Simulation summary

crystal	space group	case	method	remark	result	measured
LaCuAl2Ga	No. 107	+3% biaxial strain parallel to (001), zero out-of-plane strain	r2SCAN+SOC	-	calculated E_g 0.00 eV	-
SrZnSeO5	No. 15	lattice fixed to that of SrZnTeO5	HISS	-	calculated E_g (direct) 3.044 eV	-
LaCuO3	R-3c	-2.4% uniaxial strain along [0001]	PBEsol+DMFT	-	maximum dynamically screened moment of a d shell in the paramagnetic state 0.110 μ_B; maximum instantaneous local moment of a d shell 0.940 μ_B; mass enhancement m*/m 1.318	-
Na2PbZnF6	No. 225	-	PET-MAD-S 1.6+D3(BJ) (machine-learned potential)	-	lowest optical phonon frequency at Γ (imaginary shown as negative) -148.1 1/cm	-
CoPtNi2	No. 22	-	HISS	doubtful: the cell isn't fully relaxed	total magnetic moment per atom 1.06 μB/atom	-
Zr2Ni2Sn	No. 65	biaxially strained by +0.75% in the (010) plane	r2SCAN	without LO-TO splitting	highest-frequency Γ mode without LO–TO splitting 247 1/cm	-
Au5InGe	No. 123	-	PBEsol	-	cell volume per atom 18.4 A^3/atom	-
K2PtS2	No. 71	biaxially strained by +1% in the (010) plane	PET-OMat-S (machine-learned potential)	-	cell volume per atom 25.3 A^3/atom	unstrained K2PtS2 (Immm): volume 23.82 Å³/atom (diffraction)
RaPdF6	No. 166	-	HSE06	-	calculated E_g (direct) 4.373 eV	-
lead metastannate	No. 63	-	HSE06	-	volumetric mass density 8.745 g/cm³; nearest-neighbor distance averaged over all atoms 2.150 Å; a-axis lattice constant 3.200 Å; length of lattice vector b 11.21 Å; c lattice constant 7.912 Å; mean distance d_avg of the 8 nearest atoms from the Pb site 2.711 Å	PbSnO3 (phase not stated): density 8.1 g/cm³
ZrPdSn	F-43m	-	PBEsol	-	cell volume per atom 20.9 A^3/atom	volume 21.05 Å³/atom (diffraction)
Ba2HgO2Cl2	No. 12	lattice fixed to that of Sr2HgO2Cl2	r2SCAN	-	nearest-neighbor distance averaged over all atoms 2.449 Å; mean distance d_avg of the 3 nearest atoms from the Ba site 2.516 Å	-
Ca2Mg3Cu	No. 166	-	OFR2	-	cell volume per atom 24.3 A^3/atom	-
wurtzite GaP	P63mc	-0.75% biaxial strain in the (10-10) plane	GFN1-xTB (tight binding)	-	cell volume per atom 22.3 A^3/atom	unstrained GaP (F-43m): volume 20.24 Å³/atom (diffraction)
Zr3Al3Si2C4	No. 164	lattice fixed to that of Ti3Al3Si2C4	r2SCAN	-	calculated E_g 0.00 eV	-
sulfur	No. 63	-	HSE06+D3	-	calculated E_g (direct) 2.057 eV	-
CsTlO2	No. 166	biaxially strained by -0.75% in the (0001) plane	r2SCAN+D3(BJ)-ATM	without LO-TO splitting	highest-frequency Γ mode without LO–TO splitting 422 1/cm	-
ZrNi2Si2	No. 139	biaxially strained by -0.75% in the (110) plane	r2SCAN	-	density of states within about 0.2 eV of the Fermi energy 0.535 states/eV per atom; strain energy 1.552 meV per atom; average in-plane stress (σ_xx + σ_yy)/2 (tensile > 0) -2.531 GPa	-
HfNbC2	No. 187	-	MACE-MPA-0 (machine-learned potential)	-	lowest optical phonon frequency at Γ (imaginary shown as negative) 133.9 1/cm	-
fluorite-type barium fluoride	-	biaxially strained by -1% in the (001) plane	PBEsol	-	cell volume per atom 19.0 A^3/atom	unstrained BaF2 (Fm-3m): volume 19.86 Å³/atom (diffraction)
GaAl2N2P	No. 8	biaxially strained by +1.2% in the (100) plane	PET-OMat-S (machine-learned potential)	-	direction-averaged lattice contribution to the thermal conductivity at 300 K 33.76 W/(m·K); mean κ_lat of the monoisotopic crystal at T = 300 K 34.65 W/(m·K)	-
Cs2PbF6	No. 164	P = 6 GPa	vdW-DF3-opt2	-	calculated E_g (direct) 3.678 eV	-
InAlO3	R-3	-	r2SCAN	without LO-TO splitting	highest-frequency Γ mode without LO–TO splitting 693 1/cm	-
Cs2MgI4	No. 139	-	PBEsol	-	ε_s 8.9	-